DFT results

With HSE03, we obtain for B2NP (P-4m2) a calculated smallest valence-to-conduction band gap at the same k-point of 1.154 eV.
Calculations on Ba2AuBi (Fm-3m) with vdW-DF2 yield a calculated smallest valence-to-conduction band gap at the same k-point of 0.908 eV.
With DFT (r2SCAN), we obtain for ordered ZnTe$_{0.25}$S$_{0.75}$ (Pm, No. 6) (remark: doubtful: the cells may differ in a second way, such as a distortion that only some of them made, so their differences needn't come from the stated change) a calculated smallest valence-to-conduction band gap at the same k-point of 1.526 eV.
Calculations on BiSO (I4/mmm, No. 139) with hybrid DFT (HSE06) yield a calculated smallest valence-to-conduction band gap at the same k-point of 1.821 eV.
With DFT (LDA), we obtain for Cs2TeBr4I2 (C2/m) a calculated smallest valence-to-conduction band gap at the same k-point of 1.867 eV.
With LC-ωPBE, we obtain for Li$_{2}$HgGeS$_{2}$Te$_{2}$ (C2, No. 5) a calculated smallest valence-to-conduction band gap at the same k-point of 6.578 eV.
Calculations on orthorhombic InGaAl₂N₄ (Amm2) with DD-RSH-CAM yield a calculated smallest valence-to-conduction band gap at the same k-point of 3.430 eV.
Calculations on calcium disulfide (CaS$_{2}$) (I4/mcm, No. 140) (at the lattice parameters of BaS$_{2}$) with PBEsol+SOC yield a calculated smallest valence-to-conduction band gap at the same k-point of 1.681 eV.
With GW (G₀W₀@HSE06), we obtain for LiInTe2 (P-3m1) a calculated smallest valence-to-conduction band gap at the same k-point of 1.698 eV. Experiment gives LiInTe2 (tetragonal, I-42d) a band gap of 1.5 eV (direct).
Calculations on CdSbP (C2, No. 5) with DFT (r2SCAN) yield a calculated smallest valence-to-conduction band gap at the same k-point of 1.043 eV.
With DD-r2SCANH, we obtain for Cs3RbI4 (Cmmm) (on the lattice of Cs3RbBr4) a calculated smallest valence-to-conduction band gap at the same k-point of 6.546 eV.
Calculations on K$_{2}$Mg$_{2}$Si$_{2}$O$_{7}$ (P$\bar{3}$1m, No. 162) (external pressure of 3 GPa) with hybrid DFT (HSE06) yield a calculated smallest valence-to-conduction band gap at the same k-point of 7.261 eV.
Calculations on Ga3PAsSb (C2221) (on the lattice of Al3PAsSb) with PBE0+SOC yield a calculated smallest valence-to-conduction band gap at the same k-point of 1.759 eV.
With GLLB-SC, we obtain for ordered MgS$_{0.25}$Se$_{0.75}$ (Pm$\bar{3}$m, No. 221) a calculated smallest valence-to-conduction band gap at the same k-point of 4.126 eV.
Calculations on MgHg2S3 (Cc) with DFT (LDA) yield a calculated smallest valence-to-conduction band gap at the same k-point of 0.626 eV.
With hybrid DFT (HSE06), we obtain for Hg$_{3}$ZnSTe$_{3}$ (R3m, No. 160) ((11$\bar{2}$0)-plane biaxial strain: +2.4%) a calculated smallest valence-to-conduction band gap at the same k-point of 0.378 eV, a strain energy of 8.418 meV atom⁻¹ and a mean in-plane stress (negative in compression) of 1.783 GPa.
Calculations on SrLa$_{2}$Se$_{4}$ (Fd$\bar{3}$m, No. 227) with hybrid DFT (HSE06) yield a calculated smallest valence-to-conduction band gap at the same k-point of 3.206 eV.
With rev-vdW-DF2, we obtain for WMoS4 (P-6m2) (-2% uniaxial strain along [11-20]) a calculated smallest valence-to-conduction band gap at the same k-point of 1.606 eV. In the lab, unstrained WMoS4 (alloy, P63/mmc) shows a smallest direct gap of 1.85 eV (photoluminescence).
With GW (G₀W₀@r2SCAN), we obtain for ordered Sr$_{0.5}$Ca$_{0.5}$O (I4$_{1}$/amd, No. 141) a calculated smallest valence-to-conduction band gap at the same k-point of 5.552 eV.
With DFT (LDA), we obtain for In$_{2}$Ga$_{3}$AlP$_{6}$ (P$\bar{4}$m2, No. 115) (at the lattice parameters of In$_{2}$Ga$_{3}$AlAs$_{6}$) a calculated smallest valence-to-conduction band gap at the same k-point of 0.426 eV.
With hybrid DFT (HSE06), we obtain for Ba$_{2}$ZrSnO$_{6}$ (Fm$\bar{3}$m, No. 225) (external pressure of 4 GPa) a calculated smallest valence-to-conduction band gap at the same k-point of 6.290 eV. Measurements on BaZr0.5Sn0.5O3 (alloy, Pm-3m) at ambient pressure find a band gap of 4.2 eV (UV-vis diffuse reflectance at room temperature).
With SG4, we obtain for K2LiIrCl6 (I4/m) a calculated smallest valence-to-conduction band gap at the same k-point of 1.690 eV.
Calculations on zinc-blende Si$_{0.5}$Ge$_{0.5}$ (F$\bar{4}$3m, No. 216) ((110)-plane biaxial strain: +1.2%) with GFN1-xTB (tight binding) yield a calculated smallest valence-to-conduction band gap at the same k-point of 1.789 eV.
Calculations on Cs$_{2}$SnCd$_{2}$Te$_{4}$ (C2/m, No. 12) with DSH yield a calculated smallest valence-to-conduction band gap at the same k-point of 2.212 eV.